Computed values

compound & space group & case & theory & remark & theoretical band gap [eV] & experiment \\
\hline
TlHgCl3 & Pnma & - & revPBE+D3 & D3 may have made this false & 2.78 & band gap 2.74 eV (single crystal, 292 K, optical absorption edge) \\
pyrite-type MnSe$_2$ & Pa$\bar{3}$, No. 205 & - & HSE06+D3 & D3 may have made this false & 1.56 & - \\
CsCdAuS$_2$ & Cmme, No. 67 & on the r2SCAN+rVV10 structure & QSGW with the vertex & - & 3.94 & CsCdAuS2 (phase not stated): band gap 3.0 eV \\
1:2 ordered perovskite Ba$_3$MgTa$_2$O$_9$ & - & on the r2SCAN structure & PBEsol with ACBN0's U's & - & 4.66 & - \\
Nd$_3$Te$_4$ & I$\bar{4}$3d, No. 220 & - & HSE & 4f levels left out & 0.00 & - \\
Li$_2$In$_2$SiS$_6$ & Cc, No. 9 & - & r2SCANh & - & 3.31 & band gap 3.61 eV \\
ErPO4 & I41/amd & - & SCAN & 4f levels left out & 6.90 & - \\
BaZnOS & Cmcm & on the r2SCAN structure & CAM-B3LYP & - & 6.36 & optical gap 3.9 eV (give or take 0.3, at an unstated temperature, by diffuse-reflectance spectroscopy) \\